Simulation summary

## iron orthogermanate (Fe$_2$GeO$_4$) (Fd$\bar{3}$m)
r²SCANh results
remark: the magnetic order is undecided
maximum atomic magnetic moment μ$_{max}$: 3.48 Bohr magnetons
magnetization: 0.00 T
experiment: ordered moment = 3 μB (for Fe, give or take 0.1, in a non-coplanar order with six propagation vectors, by neutron diffraction, on a single crystal)

## SnMnF$_6$ (R$\bar{3}$)
HSE06 results
remark: the magnetic order is undecided
maximum atomic magnetic moment μ$_{max}$: 4.29 Bohr magnetons
magnetization: 0.00 T

## MgCr2B6 (Immm)
r2SCAN results
maximum atomic magnetic moment μ$_{max}$: 0.94 Bohr magnetons
magnetization: 0.00 T
magnitude of the spin polarization at the Fermi level: 0.00 %
energy of the lowest non-ferromagnetic order relative to the ferromagnetic state: -11 meV per magnetic atom

## Fe21O23 (P1)
r²SCAN+U results
maximum atomic magnetic moment μ$_{max}$: 3.94 Bohr magnetons
magnetization: 0.00 T
energy of the lowest non-ferromagnetic order relative to the ferromagnetic state: -45 meV per magnetic atom

## chi-Fe$_5$C$_2$
r2SCAN results
maximum atomic magnetic moment μ$_{max}$: 2.46 Bohr magnetons
magnetization: 2.01 T
magnitude of the spin polarization at the Fermi level: 38 %
energy of the lowest non-ferromagnetic order relative to the ferromagnetic state: 35 meV per magnetic atom

## manganese orthosilicate (Mn$_2$SiO$_4$) (Pnma)
r²SCAN+U results
maximum atomic magnetic moment μ$_{max}$: 4.26 Bohr magnetons
magnetization: 0.00 T
energy of the lowest non-ferromagnetic order relative to the ferromagnetic state: -23 meV per magnetic atom
experiment: ordered moment = 5 μB (orthorhombic, for Mn, 4.2 K)

## Na2(O2)Br (C2/c)
r²SCAN+rVV10 results
remark: the magnetic order is undecided
maximum atomic magnetic moment μ$_{max}$: 0.32 Bohr magnetons
magnetization: 0.13 T
energy of the lowest non-ferromagnetic order relative to the ferromagnetic state: 0.0 meV per magnetic atom

## Li2Ni3F8 (P4332)
r2SCAN results
maximum atomic magnetic moment μ$_{max}$: 1.71 Bohr magnetons
magnetization: 0.48 T
energy of the lowest non-ferromagnetic order relative to the ferromagnetic state: 1 meV per magnetic atom

## DyFe4Si2 (Pnnm)
r2SCAN results
remark: 4f moments left out
maximum atomic magnetic moment μ$_{max}$: 2.57 Bohr magnetons
magnetization: 1.07 T
magnitude of the spin polarization at the Fermi level: 26 %
energy of the lowest non-ferromagnetic order relative to the ferromagnetic state: 6 meV per magnetic atom

## MnCd$_4$Te$_5$ (I$\bar{4}$)
r2SCAN results
maximum atomic magnetic moment μ$_{max}$: 4.40 Bohr magnetons
magnetization: 0.00 T
energy of the lowest non-ferromagnetic order relative to the ferromagnetic state: -5 meV per magnetic atom

## Cu2FeSiSe4 (Pmn21)
r2SCAN results
maximum atomic magnetic moment μ$_{max}$: 3.27 Bohr magnetons
magnetization: 0.00 T
energy of the lowest non-ferromagnetic order relative to the ferromagnetic state: -9 meV per magnetic atom

## CeBN (Cmcm)
r2SCAN results
remark: the magnetic order is undecided
maximum atomic magnetic moment μ$_{max}$: 0.22 Bohr magnetons
magnetization: 0.00 T
magnitude of the spin polarization at the Fermi level: 0.00 %
energy of the lowest non-ferromagnetic order relative to the ferromagnetic state: 0.0 meV per magnetic atom